AgInGa2 (space group P4/mmm); r2SCAN; cell length a 3.096 Å; cell parameter along the c axis 8.175 Å
Sr3CaFe4O12 (space group Amm2, orthorhombic), strontium-site barium (Ba_Sr) (site 3 of 3), substitution level 1/6; PBEsol; cell length a 7.543 Å; lattice constant b 7.558 Å; cell parameter along the c axis 7.565 Å; avg. dopant–NN distance (12 neighbors) 2.708 Å; per-atom volume change ΔV/V0 1.166 %
NbRuCo4 (space group F-43m, cubic); r2SCAN; cell length a 6.664 Å
Ti2HfNb2C5 (space group R3m, rhombohedral), niobium-site tungsten (W_Nb) (site 2 of 2), substitution level 1/8; r2SCAN; cell length a 3.149 Å; cell parameter along the c axis 38.48 Å; avg. dopant–NN distance (6 neighbors) 2.202 Å; per-atom volume change ΔV/V0 -0.504 %
C54 TiSi2 (space group Fddd), In substituting for Ti, 1 in 12; r2SCAN; cell length a 4.780 Å; lattice constant b 8.318 Å; cell parameter along the c axis 8.615 Å; avg. dopant–NN distance (10 neighbors) 2.852 Å; per-atom volume change ΔV/V0 2.274 %
CsAgSnCl6 (space group P312, trigonal); PBEsol; cell length a 6.775 Å; cell parameter along the c axis 7.566 Å; crystallographic density Dx 3.159 g/cm^3; avg. NN distance rNN 2.594 Å; min. internuclear distance 2.457 Å
NbCr2 (space group P63/mmc, hexagonal); r2SCAN; cell length a 4.868 Å; cell parameter along the c axis 8.010 Å; crystallographic density Dx 7.957 g/cm^3; avg. NN distance rNN 2.551 Å; min. internuclear distance 2.391 Å; vs measured: a = 4.93, c = 8.12 Å (experimental value quoted from Pearson's Handbook), density = 7.6 g/cm³ (C14)
ZrNb2Si2C5 (space group P3m1, trigonal), carbon-site boron (B_C) (next to 4 Nb), substitution level 1/20; r2SCAN; cell length a 3.293 Å; cell parameter along the c axis 13.97 Å; avg. dopant–NN distance (4 neighbors) 2.133 Å; per-atom volume change ΔV/V0 0.503 %
MgZr3 (space group P4/mmm); r2SCAN; cell length a 3.163 Å; cell parameter along the c axis 9.255 Å
VAu3 (space group I4/mmm, tetragonal), gold-site nickel (Ni_Au) (site 1 of 2), substitution level 1/24; r2SCAN; cell length a 4.103 Å; cell parameter along the c axis 7.913 Å; avg. dopant–NN distance (12 neighbors) 2.800 Å; per-atom volume change ΔV/V0 -1.359 %
Ba2CuGa3Al4 (space group C222, orthorhombic), gallium-site silicon (Si_Ga) (5-fold site), substitution level 1/9; r2SCAN; cell length a 6.323 Å; lattice constant b 6.329 Å; cell parameter along the c axis 11.00 Å; avg. dopant–NN distance (5 neighbors) 2.665 Å; per-atom volume change ΔV/V0 -0.570 %
Mg3Nb6O11 (space group P-3m1, trigonal), magnesium-site rhodium (Rh_Mg) (4-fold site), substitution level 1/6; PBEsol; cell length a 6.032 Å; cell parameter along the c axis 7.508 Å; avg. dopant–NN distance (4 neighbors) 2.100 Å; per-atom volume change ΔV/V0 1.004 %
HfZr3O (space group Pm-3m, cubic); r2SCAN; cell length a 4.536 Å; crystallographic density Dx 8.332 g/cm^3; avg. NN distance rNN 2.456 Å; average nearest-neighbor distance around O (CN = 6) 2.268 Å
ZrMoO4 (space group I41/amd, tetragonal), zirconium-site hafnium (Hf_Zr), substitution level 1/4; r2SCAN; cell length a 5.007 Å; cell parameter along the c axis 10.02 Å; avg. dopant–NN distance (8 neighbors) 2.179 Å; per-atom volume change ΔV/V0 -0.226 %
pyrochlore Y2V2O7, vanadium-site magnesium (Mg_V), substitution level 1/8; r2SCAN; cell length a 10.01 Å; avg. dopant–NN distance (6 neighbors) 2.045 Å; per-atom volume change ΔV/V0 0.246 %
MgCdZn2O4 (space group Pmm2), Al substituting for Zn, 1 in 8; r2SCAN; cell length a 3.281 Å; lattice constant b 6.660 Å; cell parameter along the c axis 4.656 Å; avg. dopant–NN distance (4 neighbors) 1.794 Å; per-atom volume change ΔV/V0 -0.385 %
Ga4Al3Sb7 (space group P1), Zn substituting for Al (site 1 of 2), 1 in 6; r2SCAN; cell length a 6.128 Å; lattice constant b 7.518 Å; cell parameter along the c axis 9.733 Å; avg. dopant–NN distance (4 neighbors) 2.626 Å; per-atom volume change ΔV/V0 -0.546 %
La2YSb2 (space group P4/mbm, tetragonal), antimony-site gallium (Ga_Sb), substitution level 1/16; r2SCAN; cell length a 8.441 Å; cell parameter along the c axis 4.452 Å; avg. dopant–NN distance (9 neighbors) 3.279 Å; per-atom volume change ΔV/V0 -0.536 %
Ga6PAs5 (space group Cm, monoclinic); r2SCAN; cell length a 6.894 Å; lattice constant b 11.94 Å; cell parameter along the c axis 6.893 Å; crystallographic density Dx 5.115 g/cm^3; avg. NN distance rNN 2.414 Å; conventional unit-cell parameter β 109.5 deg
YInAl2 (space group P4/mmm, tetragonal); r2SCAN; cell length a 4.394 Å; cell parameter along the c axis 4.312 Å; crystallographic density Dx 5.139 g/cm^3; avg. NN distance rNN 3.078 Å; average nearest-neighbor distance around In (CN = 12) 3.088 Å
Na2BiInSe4 (space group P2/m), Pb substituting for Na (site 2 of 2), 8.33% Pb; r2SCAN; cell length a 7.163 Å; lattice constant b 4.113 Å; cell parameter along the c axis 7.424 Å; avg. dopant–NN distance (6 neighbors) 3.004 Å; per-atom volume change ΔV/V0 1.169 %
NbO (space group Pm-3m, cubic), niobium-site tungsten (W_Nb), 4.17% W doping; r2SCAN; cell length a 4.213 Å; avg. dopant–NN distance (4 neighbors) 2.078 Å; per-atom volume change ΔV/V0 -0.373 %
Sr3LaTa2Fe2O12 (space group P1, triclinic); r2SCAN; cell length a 5.629 Å; lattice constant b 5.639 Å; cell parameter along the c axis 7.984 Å
Ir3S8 (space group R-3, rhombohedral); r2SCAN; cell length a 7.993 Å; cell parameter along the c axis 9.980 Å; crystallographic density Dx 7.516 g/cm^3; avg. NN distance rNN 2.223 Å; average nearest-neighbor distance around Ir (CN = 6) 2.370 Å
Fe2Co3Ge (space group P-3m1, trigonal); PBEsol; cell length a 3.974 Å; cell parameter along the c axis 9.787 Å
CeCo3B2 (space group P6/mmm, hexagonal); r2SCAN; cell length a 5.025 Å; cell parameter along the c axis 2.974 Å; vs measured: a = 5.058 Å (298 K)
cubic perovskite CsSrF3; r2SCAN; cell length a 4.764 Å; vs measured: a = 4.75 Å
Mn6B2Si (space group Immm, orthorhombic), manganese-site nickel (Ni_Mn) (3-fold site), substitution level 1/24; PBEsol (remark: doubtful); cell length a 6.637 Å; lattice constant b 6.736 Å; cell parameter along the c axis 7.532 Å; avg. dopant–NN distance (3 neighbors) 2.106 Å; per-atom volume change ΔV/V0 0.607 %
Pt4AgTe8 (space group I-4m2), Cl substituting for Te (4-fold site), 1 in 16; r2SCAN; cell length a 8.032 Å; cell parameter along the c axis 11.32 Å; avg. dopant–NN distance (4 neighbors) 2.851 Å; per-atom volume change ΔV/V0 -0.427 %
Si-III, substitutional bismuth dopant (Bi_Si), 6.25% Bi doping; r2SCAN; cell length a 6.763 Å; avg. dopant–NN distance (4 neighbors) 2.709 Å; per-atom volume change ΔV/V0 5.223 %
Al6PAs5 (space group C222), Te substituting for As (site 1 of 3), 1 in 10; r2SCAN; cell length a 5.685 Å; lattice constant b 16.88 Å; cell parameter along the c axis 5.713 Å; avg. dopant–NN distance (4 neighbors) 2.701 Å; per-atom volume change ΔV/V0 1.664 %
TaNb2WCo12 (space group P3m1, trigonal), niobium-site zirconium (Zr_Nb) (site 1 of 2), substitution level 1/6; r2SCAN; cell length a 5.109 Å; cell parameter along the c axis 8.215 Å; avg. dopant–NN distance (12 neighbors) 2.606 Å; per-atom volume change ΔV/V0 0.568 %